[GGA-PBE] cubic perovskite strontium cobaltite (Pm-3m), biaxially strained by -2% in the (001) plane: net magnetization = 0.51 μB per atom [measured: SrCoO3 (Pm-3m): net moment 0.5 μB/atom (on a bulk sample)]
[r²SCAN+rVV10] AsVS2Se2 (P3m1): net magnetization = 0.16 μB per atom
[GGA-PBEsol] MnNb2O6 (P42/mnm), +0.8% uniaxial strain along [110]: net magnetization = 0.56 μB per atom
[vdW-DF-C09] VCsAs2Te7 (C2): net magnetization = 0.17 μB per atom
[AM05] Pd2MnSb (P4/mmm), antiferromagnetic order between adjacent (001) planes: net magnetization = 0.00 μB per atom [measured: Pd2MnSb (L21): saturation moment per atom 1.1 μB (spontaneous magnetisation at 4.2 or 5 K)]
[PW91] Ni2ZrTiO6 (R3): net magnetization = 0.40 μB per atom
[DFT-LDA] FePd (P63/mmc), +2% biaxial strain in the (0001) plane: net magnetization = 1.58 μB per atom [measured: unstrained Fe0.5Pd0.5 (alloy, Fm-3m): saturation moment per atom 1.604 μB]
[GGA-PBEsol] Ni3Pt2Co3 (P-4m2), biaxially strained by +1% in the (001) plane: net magnetization = 1.00 μB per atom